## MgMoO4 (magnesium molybdenum oxide) (F-43m, cubic)
r²SCAN results
calculated VBM–CBM gap: 4.87 eV
expt.: MgMoO4 (C2/m): optical gap 4.97 eV (the energy at which the edge's Urbach tails converge, from 100 to 500 K, by optical absorption, on a single crystal)